Simulation summary

LDA run on SnBi2Te4, free-standing 2D crystal (remark: doubtful: it includes the strain energy of another functional's geometry) finished: E_form = -0.16 eV atom⁻¹
Stillinger-Weber (force field) run on CdZn3S3Se [Pm] finished: lowest zone-center optical phonon frequency (negative if imaginary) = 84.92 cm-1
rev-vdW-DF2 run on W4Se3Te5 [P3m1, No. 156], biaxially strained by +1.6% in the (0001) plane, cell otherwise fixed finished: hole effective mass (harmonic mean over directions) = 1.286 m_e, strain energy per atom = 6.468 meV atom⁻¹, mean in-plane stress σ∥ (positive = tensile) = 2.734 GPa
r²SCAN run on Na2AgBi3S6 [C2/m, No. 12], biaxially strained by -1% in the (001) plane finished: hole effective mass (harmonic mean over directions) = 0.513 m_e
PET-OMat-S (machine-learned potential) run on MnFe2Ni3 [P4/mmm, No. 123], biaxially strained by +0.8% in the (001) plane finished: strain energy per atom = 0.606 meV atom⁻¹, mean in-plane stress σ∥ (positive = tensile) = 0.971 GPa
WC run on LaO [Fm-3m, No. 225] finished: atomic volume = 16.6 A^3/atom
GGA-PBEsol run on shandite Ni3Pb2S2 finished: atomic volume = 17.2 A^3/atom [measured: volume = 17.51 Å³/atom (diffraction)]
MACE-MPA-0 (machine-learned potential) run on SrCo2As2 [I4/mmm, No. 139] finished: atomic volume = 18.4 A^3/atom
PET-OMat-S (machine-learned potential) run on fcc Cs finished: single-crystal elastic constant C11 = 1.03 GPa, single-crystal elastic constant C12 = 2.33 GPa, single-crystal elastic constant C44 = 0.31 GPa
GGA-PBEsol run on CaCd2S3 [Cmmm, No. 65] finished: density of states N(E) averaged over approximately EF ± 0.2 eV = 0.181 states/eV per atom
GGA-PBE run on LiPF6 [R-3, No. 148], biaxially strained by +3% in the (0001) plane, cell otherwise fixed (remark: doubtful) finished: hole effective mass (harmonic mean over directions) = 5.620 m_e
mBJ run on BAl2N3 [Immm, No. 71] finished: computed smallest direct gap = 4.462 eV
r²SCAN run on ZrTi3Si2Ge2 [Pm, No. 6], 8 GPa finished: cell length a = 5.063 Å, lattice constant b = 3.626 Å, cell length c = 7.123 Å, density ρ = 5.909 g/cm³, mean nearest-neighbour (NN) spacing = 2.507 Å, shortest Si nearest-neighbour distance = 2.365 Å
PW91 run on CdSb [P63mc] (remark: doubtful: it includes the strain energy of another functional's geometry) finished: relative total energy (Pbca phase taken as zero) = 196.2 meV atom⁻¹
GGA-PBE run on Sb2S3, free-standing 2D crystal, uniaxial strain of +1.6% parallel to the shortest primitive vector finished: conduction band minimum below the vacuum level = 5.30 eV
PET-OMat-S (machine-learned potential) run on HfV3O8 [P2/m, No. 10] finished: lowest zone-center optical phonon frequency (negative if imaginary) = 103.2 cm-1
GGA-PBE run on GaAlSb2 [P-4m2, No. 115] finished: atomic volume = 30.1 A^3/atom
LDA run on rock-salt PbSe, -1% axial strain in the [111] direction finished: atomic volume = 27.0 A^3/atom [measured: unstrained PbSe (Fm-3m): volume = 28.67 Å³/atom (298 K, diffraction)]
rev-vdW-DF2 run on GeSb2Se4, free-standing 2D crystal finished: cell length a = 3.988 Å, mean nearest-neighbour (NN) spacing = 2.785 Å, vertical height h between the lowest and highest atoms = 10.53 Å, shortest Se nearest-neighbour distance = 2.639 Å, d_max from Se to its first coordination shell = 2.998 Å
GGA-PBEsol run on wurtzite AlSb, biaxially strained by -2% in the (10-10) plane finished: atomic volume = 28.3 A^3/atom [measured: unstrained AlSb (F-43m): volume = 28.86 Å³/atom (diffraction)]
GGA-PBEsol run on IrWO5 [Amm2, No. 38], +2% axial strain in the [010] direction finished: density of states N(E) averaged over approximately EF ± 0.2 eV = 0.259 states/eV per atom, strain energy per atom = 6.136 meV atom⁻¹, longitudinal stress in uniaxial tension (+) or compression (−) = 7.327 GPa
GGA-PBE run on RuCoAl2 [Fm-3m, No. 225] finished: average band velocity magnitude at EF = 4.780 10⁵ m/s
LDA run on Sb5Sn [R32, No. 155] finished: atomic volume = 27.0 A^3/atom
GGA-PBE run on Hg2Bi [Fd-3m, No. 227] finished: atomic volume = 27.3 A^3/atom
GGA-PBEsol run on SiGe [R3m, No. 160] finished: computed E_gap = 0.39 eV [measured: Si0.5Ge0.5 (alloy, amorphous): optical gap = 1.45 eV (film, hydrogenated a-Si,Ge:H, about 50 at.% Ge, glow discharge, Tauc plot)]
PW91 run on InAlN2 [P3m1, No. 156] (remark: doubtful: it includes the strain energy of another functional's geometry) finished: E_form = -0.58 eV atom⁻¹
GGA-PBEsol run on K2Sb2ZrS6 [P-3, No. 147] (remark: without LO-TO splitting) finished: highest optical phonon frequency at Γ = 313 cm-1
HSE run on YSc2In2N5 [Imm2, No. 44], biaxially strained by -2% in the (001) plane finished: computed smallest direct gap = 1.919 eV
RPBE run on KNaTa2O6 [P4/mmm, No. 123] finished: atomic volume = 13.0 A^3/atom
r²SCAN run on Li2AuSn [F-43m, No. 216], biaxially strained by +1.2% in the (111) plane finished: cell length a = 6.518 Å, density ρ = 7.908 g/cm³, mean nearest-neighbour (NN) spacing = 2.785 Å, shortest Au nearest-neighbour distance = 2.781 Å, d_max from Au to its first coordination shell = 2.836 Å, strain component in the direction normal to (111) = -0.449 % [measured: unstrained Li2AuSn (F-43m): a = 6.438 Å (diffraction)]
GGA-PBE run on W2PtNi [Pmmm, No. 47] finished: atomic volume = 14.6 A^3/atom
PET-MAD-S 1.6+D3(BJ) (machine-learned potential) run on Mo2S3Se [P21/m, No. 11] finished: E_form = -0.99 eV atom⁻¹